First-principles data

HfSr$_{2}$Si$_{8}$O$_{20}$ (space group I422, no. 97), (101) surface / r2SCAN (remark: may be polar) / surface formation energy 1.85 J/m^2
PaZr4Ti2MoSe16 (space group C2/m) / HSE06 / calculated band gap 1.08 eV
Sc4GeSi2Te (space group Cmcm), (010) surface / r2SCAN+rVV10 / electron work function 3.81 eV
Cu$_{2}$SrSiS$_{4}$ (space group I$\bar{4}$2m, no. 121), (001) surface / r2SCAN+rVV10 / surface formation energy 0.50 J/m^2
gallium sulfide GaS (space group P4$_{2}$/m, no. 84) / r2SCAN+rVV10 / minimum interband spacing to the next-higher band over near-edge electron states 0.00 eV / lightest principal electron mass 1.20 m0 / maximum directional electron effective mass 2.34 m0 / absolute CBM offset between spin channels 0.00 eV / vertical energy gap from the conduction band edge to the next band up 0.11 eV / minimum splitting between the top two valence bands near the VBM 0.34 eV
hafnium aluminum carbide HfAl$_{8}$C$_{7}$ (space group R$\bar{3}$m, no. 166) / r2SCAN / volume per atom 11.6 A^3/atom
chalcopyrite AlCuS$_{2}$ (space group I$\bar{4}$2d, no. 122) / r2SCAN+rVV10 / volume per atom 18.2 A^3/atom [experimental value: volume = 18.57 Å³/atom (diffraction)]
LaSF (space group P4/nmm, no. 129) / r2SCAN / formation energy -3.46 eV atom⁻¹